{"compound": "wolframite TaInO₄", "space_group": "#13", "system": "biaxially strained by +2% in the (010) plane, cell otherwise fixed", "method": "mBJ", "electron band mass [mₑ]": 1.20}
{"compound": "tetragonal Al₅Co₄W", "space_group": "#123", "method": "DFT (PBEsol)", "bulk modulus K [GPa]": 192}
{"compound": "tetragonal GaNiSc₂", "space_group": "#123", "method": "MACE-MPA-0 (machine-learned potential)", "remark": "without LO-TO splitting", "highest phonon wavenumber at q = 0 (without LO–TO splitting) [1/cm]": 209}
{"compound": "tetragonal CoTa₂", "space_group": "#140", "method": "HSE06 hybrid DFT", "remark": "doubtful: the average over energy may be far from the value at the Fermi level itself, and can even change the other way", "electronic DOS in a window of about ±0.2 eV centered on the Fermi energy [states/eV per atom]": 0.586}
{"compound": "Cd4ZnSTe4", "space_group": "R3m", "method": "PET-OMAD-S (machine-learned potential)", "lowest optical-branch frequency at the BZ center (negative for an imaginary mode) [1/cm]": 21.48}
{"compound": "trigonal CdCa₂O₃", "space_group": "#164", "method": "DFT (PBEsol)", "V/N [A^3/atom]": 13.4}
{"compound": "La2YIn3S6", "space_group": "C2/m", "method": "mBJ", "hole effective mass (harmonic mean over directions) [mₑ]": 0.446}
{"compound": "nitronium nitrate (N2O5)", "space_group": "P63/mmc", "system": "at 1 GPa", "method": "LMBJ", "calculated direct band gap [eV]": 2.768}
{"compound": "tetragonal Ru₂TaZr", "space_group": "#123", "method": "DFT (PBEsol)", "V/N [A^3/atom]": 16.2}
{"compound": "monoclinic NpNa₅O₆", "space_group": "#12", "system": "biaxial ε∥ = +0.75%, (100) plane", "method": "DD-RSH-CAM", "calculated energy band gap [eV]": 5.63}
{"compound": "Hg2SiTe4", "space_group": "I-42m", "method": "vdW-DF2", "formation energy from the elements [eV per atom]": -0.09}
{"compound": "Sc4Sb3Se", "space_group": "Cmmm", "system": "+1% biaxial strain in the (001) plane", "method": "vdW-DF3-opt2", "calculated energy band gap [eV]": 0.00}
{"compound": "tetragonal SnZnNa₂Se₄", "space_group": "#121", "system": "at p = 2 GPa", "method": "HSE06 hybrid DFT", "calculated energy band gap [eV]": 2.51}
{"compound": "tetragonal Ga₂Nb₃", "space_group": "#127", "method": "HSE03", "V/N [A^3/atom]": 16.7, "measured": "volume = 16.77 Å³/atom (diffraction)"}
{"compound": "orthorhombic Al₃Sb₂Se", "space_group": "#71", "method": "PET-OMAD-S (machine-learned potential)", "lowest optical-branch frequency at the BZ center (negative for an imaginary mode) [1/cm]": -82.92}
{"compound": "SrBiFeSnO6", "space_group": "R3", "system": "on the lattice of SrBiFeTiO6", "method": "B1WC", "calculated energy band gap [eV]": 2.61}
{"compound": "Co3Pd2Pt3", "space_group": "P3m1", "method": "SCAN+rVV10", "net spin moment [μB per atom]": 0.96}
{"compound": "zircon-type USiO₄", "method": "DFT (PBEsol)", "formation energy from the elements [eV per atom]": -2.98, "measured": "formation enthalpy = -1970 kJ/mol, or -3.403 eV/atom (powder, 298 K, oxide melt solution calorimetry)"}
{"compound": "FeNbO4", "space_group": "P-1", "method": "r2SCAN meta-GGA", "largest local magnetic moment (spin contribution) [μ_B]": 4.090}
{"compound": "LiAgSr2Te2F2", "space_group": "P-4m2", "method": "DFT (PBEsol)", "Debye temperature from elastic wave velocities [K]": 249.5}
{"compound": "monoclinic MoPO₅", "space_group": "#15", "method": "SCAN0", "largest local magnetic moment (spin contribution) [μ_B]": 0.893}
{"compound": "rhombohedral Mo₃S₄", "space_group": "#148", "system": "at p = 3 GPa", "method": "DFT (PBEsol)", "calculated energy band gap [eV]": 0.00, "measured": "Mo3S4 (Mo6PbS8 type, R-3) at ambient pressure: band gap = 0 eV (a metal, no gap)"}
{"compound": "HfTa4CN4", "space_group": "R3m", "method": "SCAN+rVV10", "electronic DOS in a window of about ±0.2 eV centered on the Fermi energy [states/eV per atom]": 0.340}
{"compound": "hexagonal Li₃Co₂Hf₃", "space_group": "#189", "method": "SevenNet-0 (machine-learned potential)", "remark": "doubtful: it relaxed to a cell whose proportions differ from the given one's by over 8%; without LO-TO splitting", "highest phonon wavenumber at q = 0 (without LO–TO splitting) [1/cm]": 412}
{"compound": "Ta4RhFe3", "space_group": "P4/mmm", "system": "+2.25% shear strain between [100] and [001]", "method": "DFT (PBEsol)", "net spin moment [μB per atom]": 0.43}
{"compound": "ScC2", "space_group": "C2/m", "method": "DFT (PBEsol)", "density ρ [g/cm3]": 3.517, "average distance from each atom to its closest neighbor [Å]": 1.619, "a-axis lattice constant [Å]": 4.759, "b lattice parameter [Å]": 4.675, "c [Å]": 5.916, "β (conventional cell) [deg]": 98.24}
{"compound": "tetragonal PbAl₄Pt", "space_group": "#123", "method": "DFT-LDA", "V/N [A^3/atom]": 19.8}
{"compound": "hexagonal InCu₂AgAu₂", "space_group": "#187", "method": "optB88-vdW", "electronic DOS in a window of about ±0.2 eV centered on the Fermi energy [states/eV per atom]": 0.291}
{"compound": "orthorhombic ZnSiN₂", "system": "applied [001]–[100] shear of +1.5%", "method": "r2SCAN meta-GGA", "hole effective mass (harmonic mean over directions) [mₑ]": 1.177, "energy relative to the unstrained structure [meV per atom]": 0.748, "shear stress [GPa]": 1.545}
{"compound": "monoclinic KSbI₄", "space_group": "#12", "method": "SevenNet-0+D3(BJ) (machine-learned potential)", "formation energy from the elements [eV per atom]": -1.04}
{"compound": "rhombohedral InNi₂La", "space_group": "#166", "method": "MS-PBEl", "remark": "doubtful: it includes the strain energy of another functional's geometry", "formation energy from the elements [eV per atom]": -0.36}
{"compound": "andalusite (Al₂SiO₅)", "system": "at p = 16 GPa", "method": "rigid-ion Morse (force field)", "V/N [A^3/atom]": 9.7, "measured": "Al2SiO5 (Pnnm) at ambient pressure: volume = 10.69 Å³/atom (diffraction)"}